First-principles data

MnNNb (110) surface (No. 109), 7.4 Å thick film; PBE; electron work function: 3.45 eV
InGa2AlSb4 (R3m), (11-20) surface, 8.8 Å film; PBE; EA: 3.82 eV
ordered TiGe0.25Si1.75 (No. 5), Zr_Ti center (site 2 of 3), 1 out of 8; WC (remark: doubtful: it includes the strain energy of another functional's geometry); ΔE_sub: 0.15 eV
AgBr6InK2 (No. 225); PBEsol; heat of formation: -1.20 eV atom⁻¹
InTe (No. 140); PBEsol; volume per atom: 30.6 A^3/atom [experiment: InTe (Fm-3m): volume 29.22 Å³/atom (diffraction)]
HfSSe (P-3m1), sheet, 4 layers; HSE03; EA: 5.00 eV
NiAl2 (C2/m); PBEsol; cell parameter a: 12.81 Å; b lattice parameter: 2.833 Å; c: 4.442 Å; mass density: 4.728 g cm⁻³; average nearest-neighbor distance ⟨dNN⟩: 2.479 Å; cell angle beta (conventional cell): 100.9 °
CdO6Ta2 (No. 12); PBEsol; mass density: 7.891 g cm⁻³; average nearest-neighbor distance ⟨dNN⟩: 1.920 Å; cell parameter a: 9.981 Å; b lattice parameter: 3.791 Å; c: 7.059 Å; cell angle beta (conventional cell): 116.0 °
ordered ZnSe0.5Te0.5 (No. 156), V_Zn^0 center (next to 1 Se and 3 Te), supercell size: 36 atoms; PBE; mean outward displacement of first-shell atoms from the defect site: -0.208 Å; maximum host-atom displacement Δr_max: 0.238 Å
MgN2Sn (11-20) surface (No. 156), 3.4 Å thick film; PBEsol; average nearest-neighbor distance ⟨dNN⟩: 1.959 Å; slab thickness d between the centres of the outermost atoms: 1.834 Å; smallest interatomic separation: 1.943 Å
Li4Cl3Br (R-3m), neutral Cl-on-Br antisite, 32-atom cell; PBE; mean outward displacement of first-shell atoms from the defect site: -0.074 Å; maximum host-atom displacement Δr_max: 0.074 Å
ClLa5Sn3 (No. 193); PBEsol; heat of formation: -1.09 eV atom⁻¹